Formula	Symmetry	Theory	Result	experiment
monoclinic Cd$_{2}$Zn$_{2}$Te$_{3}$Se	C2, No. 5	r2SCANh	computed min. direct gap 1.83 eV; computed band gap with SOC 1.60 eV; crystal density 5.66 g cm⁻³; signed distance to the hull of all other phases (positive above) 27 meV atom⁻¹	-
monoclinic strontium niobium nitride (Sr$_{2}$NbN$_{3}$)	C2/c, No. 15	r2SCAN+rVV10	computed min. direct gap 2.74 eV	-
rhombohedral Na$_{8}$Si$_{7}$O$_{18}$	R$\bar{3}$m, No. 166	HSE	computed min. direct gap 6.65 eV	-
Ag2MgSiTe4	No. 121	HSE	computed min. direct gap 1.43 eV; computed band gap with SOC 1.20 eV	-
rhombohedral Ba$_{2}$BiSbO$_{6}$	-	r2SCANh	computed min. direct gap 4.07 eV; crystal density 7.47 g cm⁻³; signed distance to the hull of all other phases (positive above) -38 meV atom⁻¹	-
patronite vanadium tetrasulfide	-	HSE	computed min. direct gap 2.63 eV	band gap = 1.0 eV (approximate)
orthorhombic ScAsS	Pnma, No. 62	HSE	computed min. direct gap 0.74 eV	-
orthorhombic lithium calcium antimonide (LiCaSb)	Pnma, No. 62	HSE	computed min. direct gap 1.22 eV	-
hexagonal CdO (cadmium oxide)	P6$_{3}$/mmc, No. 194	HSE	computed min. direct gap 1.37 eV; crystal density 6.95 g cm⁻³	CdO (Fm-3m): smallest direct gap = 2.28 eV, density = 8.15 g/cm³ (293 K, crystalline)
bixbyite indium(III) oxide	Ia$\bar{3}$, No. 206	HSE	computed min. direct gap 2.65 eV	band gap = 2.93 eV (single crystal, photoelectron spectroscopy)
orthorhombic SiS (silicon monosulfide)	Cmc2$_{1}$, No. 36	HSE	computed min. direct gap 0.97 eV	-
cubic antiperovskite Ca$_{3}$PN	-	HSE	computed min. direct gap 1.61 eV	-
monoclinic Bi$_{3}$AsS$_{3}$	P2$_{1}$/m, No. 11	HSE	computed min. direct gap 0.75 eV	-
monoclinic ordered Ba$_{0.2}$Sr$_{0.8}$O	C2/m, No. 12	HSE	computed min. direct gap 4.44 eV; computed band gap with SOC 4.36 eV	-
rhombohedral cadmium indium aluminum oxide (Cd$_{3}$InAlO$_{6}$)	R3m, No. 160	HSE	computed min. direct gap 1.59 eV; computed band gap with SOC 1.46 eV	-
trigonal zirconium tin oxide (Zr$_{2}$SnO$_{6}$)	P$\bar{3}$1m, No. 162	HSE	computed min. direct gap 4.40 eV	-